DFT results

Phosphorus at the carbon position in GeSiCSn in R3m (1 in 7) was studied in DFT-PBEsol (remark: doubtful: it includes the strain energy of another functional's geometry), where its substitution energy equals -1.04 eV.

Mg₅Zn₃Se₆Te₂ in P1 was studied in DFT-PBE (remark: doubtful: it includes the strain energy of another functional's geometry), where its energy of mixing from Zn4Se3Te and Mg4Se3Te in the Cm structure equals -0.276 meV/atom.

A neutral copper interstitial defect in SnSi₃CGe₃ in R3m (32-atom cell, from the pure elements) was studied in SevenNet-0 (machine-learned potential), where its formation energy equals 1.41 eV.

Within DFT-r2SCAN, a neutral Ge vacancy in GeSi7 in Pm (32-atom cell) is found to have a largest spin moment on one atom of 0.222 μB.

In4Te3 in R-3m was studied in DFT-r2SCAN, where its lattice constant a equals 4.359 Å and its lattice constant c equals 39.18 Å.

Measurements on Ti2AlC (P63/mmc) find a = 3.04, c = 13.6 Å (powder, XRD). Ti2AlC MAX phase in P63/mmc was studied in DFT-PBEsol, where its lattice constant a equals 3.038 Å and its lattice constant c equals 13.64 Å.

Cu3Ir in Pm-3m was studied in DFT-PBEsol, where its formation energy equals 0.13 eV per atom.

Na₂ZnHgH₆ in Fm-3m was studied in WC (remark: doubtful: the cell and its end members may not have kept one structure), where its energy of mixing from NaZnH3 and NaHgH3 in the Pm-3m structure equals 12.04 meV/atom.

the ferroelectric orthorhombic zirconium dioxide (100) surface (7.9 Å film) was studied in DFT-PBEsol, where its ionization energy equals 7.34 eV.

the hexagonal sodium phosphide (0001) surface in P6₃/mmc (8.8 Å film) was studied in HSE06@PBE (remark: doubtful: the k-mesh, or the interpolation on it, may be too coarse), where its ionization energy equals 3.07 eV.

Within DFT-PBE, the (100) surface of Ni2InSb in Pmn21 (7.6 Å film) is found to have a density of states within about 0.2 eV of the Fermi level of 0.490 states/eV per atom.

Within DFT-PBE, K₂Na₅AgSe₄ in Cm (remark: doubtful: the cell and its end members may not have kept one structure) is found to have an energy of mixing from KAg3Se2 and KNa3Se2 in the C2/m structure of -29.00 meV/atom.

Antimony at the selenium position (site 2 of 4) in ordered PtS₀.₄Se₁.₆ in P-3m1 (12.5% Sb) was studied in GFN1-xTB (tight binding), where its density of states within about 0.4 eV of the Fermi level equals 0.364 states/eV per atom.

Co3Ni in P4/mmm was studied in MACE-MPA-0 (machine-learned potential), where its shear modulus (Hill average) equals 109.0 GPa, its Young's modulus (Hill average) equals 279.2 GPa, its elastic constant C11 equals 382.7 GPa, its elastic constant C12 equals 88.86 GPa, its elastic constant C13 equals 161.7 GPa and its elastic constant C33 equals 324.0 GPa.

Within DFT-r2SCAN, the (11-20) facet of MoP (molybdenum phosphide) in P6₃/mmc (4.8 Å film) is found to have a work function of 4.47 eV.

A neutral aluminum-on-gallium antisite (site 2 of 2) in InGa₂Al₃N₆ in Cm (36-atom cell, from the pure elements) was studied in PET-OMat-S (machine-learned potential), where its formation energy equals -1.90 eV.